Computed values

Crystal  Symmetry  Case  Theory  Remark  V/N [Å³/atom]  measured
CdxZn1−xSe (x = 0.629)  F-43m, no. 216  randomly mixed alloy  r2SCAN+rVV10  -  26.0  -
monoclinic Ti5N2  C2/c, no. 15  -  r2SCAN meta-GGA  -  13.1  -
Mn0.25Fe0.75Sn2  I4/mcm  random alloy  r2SCAN meta-GGA  -  19.5  -
tetragonal Cu2As  P4/nmm, no. 129  -  r2SCAN meta-GGA  -  14.0  volume = 14.21 Å³/atom (diffraction)
TiSnTe4  P2/m  -  r2SCAN+rVV10  -  30.6  -
ZnS0.933O0.067  P63mc  random alloy  r2SCAN meta-GGA  -  19.0  -
Zr0.5Sc0.5B12  Fm-3m, no. 225  randomly mixed alloy  r2SCAN meta-GGA  -  7.8  -
rhombohedral Bi8Te3  R-3m, no. 166  -  r2SCAN+rVV10  -  35.0  -
Ti3Ga0.5Ge0.5C2  P63/mmc  random alloy  r2SCAN meta-GGA  -  12.4  -
In4.5Ga2.5Te10  R32, no. 155  randomly mixed alloy  r2SCAN+rVV10  -  34.6  -
YSi0.5Ga0.5  Cmcm  random alloy  r2SCAN meta-GGA  -  22.8  -
trigonal Nb3SBr4Cl3  P3m1, no. 156  -  r2SCAN+rVV10  -  24.0  -
GaTe1−xSx (x = 0.636)  P6_3/mmc, no. 194  randomly mixed alloy  r2SCAN+rVV10  -  25.2  -
BexAg1−xSe (x = 0.967)  F-43m, no. 216  randomly mixed alloy  r2SCAN meta-GGA  Its Ag was calculated without spin, though such an ion may have a moment. In our three tests the state with spin was the lower, so these values may be a wrong state's  17.5  -
cubic NiBiSe  P2_13, no. 198  -  r2SCAN meta-GGA  -  20.1  -
SrCaCuO3  Immm, no. 71  randomly mixed alloy  r2SCAN meta-GGA  -  13.4  -
(YxLu1−x)2O3 (x = 0.896)  Ia-3, no. 206  randomly mixed alloy  r2SCAN meta-GGA  -  14.8  -
TaSbO5  C2/c, no. 15  randomly mixed alloy  r2SCAN meta-GGA  -  11.8  -
BaNi2  P21/m  -  r2SCAN+rVV10  -  27.6  -
Ga2GeO5  Pnnm  -  r2SCAN meta-GGA  -  12.3  -
hexagonal VNb4S8  P6_3/mmc, no. 194  -  r2SCAN meta-GGA  -  18.2  -
Ba1.3Sr0.7CuO3  Immm  random alloy  r2SCAN meta-GGA  -  16.1  -
W1−xMox (x = 0.25)  Im-3m, no. 229  randomly mixed alloy  r2SCAN meta-GGA  -  15.8  -
CaVxRh1−xO3 (x = 0.25)  Pnma, no. 62  randomly mixed alloy  r2SCAN+U  -  11.1  -
cubic Pd6La6P17  I-43m, no. 217  -  r2SCAN meta-GGA  -  19.8  volume = 19.46 Å³/atom (diffraction)
rhombohedral Y2GeI2  R-3m, no. 166  -  r2SCAN+rVV10  -  32.4  -
CdxSr1−xS (x = 0.938)  P6_3mc, no. 186  randomly mixed alloy  r2SCAN+rVV10  -  25.5  -
CuNb13O33  C2/m  -  r2SCAN meta-GGA  -  14.2  volume = 14.04 Å³/atom (294 K, diffraction)
tetragonal Sc5GeS4  I4/m, no. 87  -  r2SCAN meta-GGA  -  18.4  -
triclinic RuHg2KBr8  P-1, no. 2  -  r2SCAN+rVV10  -  29.5  -
AgInSeS  I-42d, no. 122  randomly mixed alloy  r2SCAN+rVV10  -  25.8  -
matlockite-type EuIF  -  -  r2SCAN+rVV10  -  25.8  -